First-principles data

| formula | space group | system | method | result | expt. |
|---|---|---|---|---|---|
| LuNbO4 | P2/c | -0.75% biaxial strain in the (001) plane | MACE-MPA-0+D3(BJ) (machine-learned potential) | average volume per atom 12 Å3/atom | - |
| hexagonal GaAs | P6_3/mmc | - | LDA | average volume per atom 19 Å3/atom | GaAs (F-43m): volume 22.59 Å³/atom (diffraction) |
| Nb2O5 | Pmmn | - | SevenNet-0+D3(BJ) (machine-learned potential) | relative total energy (Cmmm phase taken as zero) -16.87 meV atom⁻¹ | - |
| orthorhombic FeCoPtNi | Pmmm | - | MACE-MPA-0 (machine-learned potential) | incompressibility 206 GPa | - |
| rhombohedral Pb2Cd2SnTe5 | R3m | +1.5% biaxial strain in the (0001) plane | revTPSS | calculated band gap 0.0 eV | - |
| 10H-SiC | P3m1 | - | r²SCAN | direction-averaged optical dielectric constant 6.612 | SiC (phase not stated): electronic permittivity 6.52 (300 K) |
| hexagonal ScCo4Si | P-6m2 | - | MACE-MPA-0 (machine-learned potential) | incompressibility 161 GPa | - |
| tetragonal MgO | P4_2/mnm | - | PBEsol | static εr 6 | MgO (Fm-3m): static permittivity 9.7 (298 K) |